Computed values

phonons alone in r²SCAN, at 300 K predicts that hexagonal AgBaCu in P-6m2 (spin-orbit: if heavy) has an electron-phonon resistivity ρ_e-ph at T = 300 K of 14.84 micro-ohm cm and a conduction-electron mean free path at 300 K calculated with r2SCAN plus any correction for spin-orbit interaction of 15.1 nm. r²SCAN+rVV10 predicts that tetragonal AgAlCd2Se4 in I-42m has a D_calc of 5.33 g/cm³, a ΔE vs. competing phases of -1 meV atom⁻¹ and a cohesive energy of 3.26 eV per atom. DFT-r2SCAN predicts that monoclinic Li2N4ThW in Pc has a maximum thickness-extensional electromechanical coupling k_t² of 33.8 %, a maximum longitudinal piezoelectric strain coefficient of 76.5 pC/N, a largest e_33 over all crystal orientations of 2.21 C/m², a largest thin-film transverse piezoelectric coefficient e31,f of 2.12 C/m², a (e31,f²/ε)_max of 23.1 GPa and a piezoelectric d coefficient for hydrostatic loading of 25.0 pC/N. DFT-HSE06 predicts that wurtzite GaP in P63mc has a theoretical minimum direct band gap of 2.17 eV and a theoretical SOC-corrected band gap of 2.14 eV. As measured, GaP (P63mc) has a band gap of 2.19 eV (nanostructure, film, 10 K, photoluminescence excitation). r²SCAN+rVV10 predicts that monoclinic ordered In0.5Ga0.5S in P2/m has a volume of 22.8 Å³ per atom. r²SCAN+U+rVV10 gives hexagonal CuLuO3 in P63cm a D_calc of 8.22 g/cm³, a ΔE vs. competing phases of 89 meV atom⁻¹ and a total DOS at the Fermi energy of 0.10 per eV per atom. DFT-r2SCAN gives MgAl2Zr7N11 in Cm a formation energy per atom of -1.72 eV per atom. DFT-r2SCAN gives MnCo2Ga4 in P4/mmm a theoretical band-gap energy of 0.00 eV.